1. CaZn7O8 (space group P3m1): HISS HISS-predicted energy gap 3.70 eV
2. UMn(310) surface (space group Fd-3m): r2SCAN meta-GGA WF 3.48 eV
3. Sr2ZnIrO6 (space group I4/m): r2SCAN meta-GGA mass per unit volume 7.11 g/cm3, energy relative to the most stable decomposition products -27 meV/atom, cohesive energy per atom 4.93 eV/atom
4. SnH6S2Cl6 (space group P321): r2SCAN+rVV10 mass per unit volume 2.49 g/cm3, energy relative to the most stable decomposition products -29 meV/atom, cohesive energy per atom 2.76 eV/atom
5. BaSr2O3 (space group P-3m1): HSE06 hybrid DFT calculated minimum direct band gap 4.17 eV, calculated E_g (with SOC) 4.12 eV, mass per unit volume 5.42 g/cm3, energy relative to the most stable decomposition products 20 meV/atom
6. SnIrO4 (space group Cmmm): r2SCAN meta-GGA V/N 11.5 Å^3/atom
7. Y5NiS4 (space group C2/m): r2SCAN meta-GGA net magnetization 0.00 μ_B/atom
8. SrMg2Ga2N4 (space group P4/m): r2SCAN meta-GGA shear modulus G 70 GPa, Young's modulus E 179 GPa
9. CdZn3S4 (space group Pmn21), temperature: 600, bands: hse06, carriers: holes, doping: 19: AMSET without the carriers' screening of phonons (r2SCAN's bands fitted to HSE06's, without spin-orbit coupling) p-type carrier mobility at 600 K computed with AMSET 6 cm2/V·s, second-best-axis μ_p at 600 K computed with AMSET 6 cm2/V·s, POP share of the total hole scattering rate at 600 K (pure crystal) 96 %, intrinsic hole–polar-phonon scattering rate at 600 K 232.5 per ps, hole drift mobility μ computed using AMSET at a carrier density of 10¹⁹ cm⁻³ and 600 K 5 cm2/V·s, hole conductivity σ_p from AMSET (10¹⁹ holes/cm³, 600 K) 9 S/cm
10. Nd2BiO2 (space group I4/mmm): r2SCAN meta-GGA lowest principal plasma energy 0.21 eV, ω_p,mid/ω_p,max (principal values) 1, flat-surface absorptance averaged over the solar spectrum 49 %, T_vis (daylight, 10 nm thick film) 94 %, localized surface plasmon resonance quality factor −ε_1/ε_2 at 633 nm 0.00, reflectance at 633 nm 57 %
11. Cs2Sb4S7 (space group C2/c): r2SCAN+rVV10 mass per unit volume 4.15 g/cm3, energy relative to the most stable decomposition products 13 meV/atom, cohesive energy per atom 3.31 eV/atom
12. CuBe2GaS4 (space group I-42m): Boltzmann equation in r2SCAN fraction of the phonon thermal conductivity carried by interband tunneling at 300 K (r2SCAN BTE) 0.74 %, κ_L,max/κ_L,min (r2SCAN, 300 K) 1.21, lattice thermal conductivity along the least conductive direction at 300 K (r2SCAN) 17.55 W/m-K, average frequency-normalised phonon broadening at 300 K at the r2SCAN level 0.8 %, orientation-averaged phonon thermal conductivity at 300 K from r²SCAN Boltzmann transport calculations 20.05 W/m-K
13. CuNi4Se8 (space group F-43m): r2SCAN meta-GGA net magnetization 0.02 μ_B/atom
14. X2-yttrium orthosilicate(20-1) surface (space group C2/c): r2SCAN meta-GGA surface energy γ 1.10 J/m²
15. CaCu2Si (space group P63/mmc): r2SCAN, at 300 K with vibrations phonon-corrected volume V at 300 K from the r2SCAN meta-GGA 18.02 Å^3/atom
16. CuFe2(PO4)3 (space group P-1): r2SCAN+U maximum local moment m_max 4.00 μB, saturation magnetisation μ_0M_s 0.00 T, ferromagnetic stabilization energy relative to the lowest competing magnetic order -20 meV per magnetic atom
17. barium gallate (BaGa2O4) (space group Pmmn), temperature: 300, mass of: Ga, mass: 52.0: Boltzmann equation in PET-OMat, on a structure that the potential relaxed and DFT didn't, with Ga's mass set to 52 average κ_L at 300 K (MLIP, BTE, one element's mass modified) 3.81 W/m-K, phonon thermal conductivity κ_ph in the best heat-conducting direction at 300 K with the mass of one atomic species altered (Boltzmann transport, machine learning interatomic potential) 3.90 W/m-K, Boltzmann-transport lattice thermal conductivity κ_l along the poorest-conducting direction at 300 K from a machine-learned force field after mass substitution on one element 3.65 W/m-K, κ_L,max/κ_L,min at 300 K with the mass of one element altered (MLIP, BTE) 1.07, directionally averaged lattice thermal conductivity of the isotopically pure crystal at 300 K from the Boltzmann transport equation using a machine-learned interatomic potential, with a modified mass for one element 3.82 W/m-K, average phonon linewidth-to-frequency ratio at 300 K from the Boltzmann transport equation using a machine-learned potential with the mass of one element altered 3.39 %
18. Sr4SnN4 (space group P-1): AMSET without the carriers' screening of phonons (r2SCAN's bands fitted to HSE06's, with spin-orbit coupling) POP share of the total hole scattering rate at 600 K (pure crystal) 97 %, p-type power factor anisotropy at 600 K (AMSET, best-axis peak over worst-axis value at the same doping) 1.9, p-type PF_max (AMSET, best axis, 600 K) 3.8 μW/(cm K²), hole conductivity σ_p from AMSET (10¹⁹ holes/cm³, 600 K) 2 S/cm, hole drift mobility μ computed using AMSET at a carrier density of 10¹⁹ cm⁻³ and 600 K 1 cm2/V·s
19. Er3Fe4Ge4 (space group Immm): r2SCAN+DMFT at 600 K with a fixed double counting relative change in resistivity for a tenfold reduction in the assumed scattering rate 7 %, paramagnetic-state electron thermal conductivity at 600 K from dynamical mean-field theory 7.3 W/m-K
20. orthorhombic copper zinc silicon sulfide: Boltzmann equation in r2SCAN fraction of the phonon thermal conductivity carried by interband tunneling at 300 K (r2SCAN BTE) 2.09 %, κ_L,max/κ_L,min at 300 K (r2SCAN, BTE) 1.32, 300 K lattice thermal conductivity (LTC) in the lowest-κ direction from r2SCAN Boltzmann transport calculations 6.52 W/m-K, ⟨Γ/ω⟩ (phonon BTE, r2SCAN, 300 K) 2.32 %, Tr(κ_L)/3 (r2SCAN, T = 300 K) 7.57 W/m-K
21. calcium chromite (CaCr2O4) (space group Pnma), (001) face: r2SCAN meta-GGA surface energy γ 1.76 J/m²
22. chalcopyrite copper indium diselenide: HSE06 hybrid DFT calculated minimum direct band gap 0.75 eV, calculated E_g (with SOC) 0.67 eV [experiment: band gap 1.04 eV (chalcopyrite), band gap 1.05 eV (optical absorption)]
23. Mn3OF5 (space group C2/m): r2SCAN+U net magnetization 0.00 μ_B/atom
24. CoNiSi4 (space group P4/mmm): r2SCAN meta-GGA net magnetization 0.00 μ_B/atom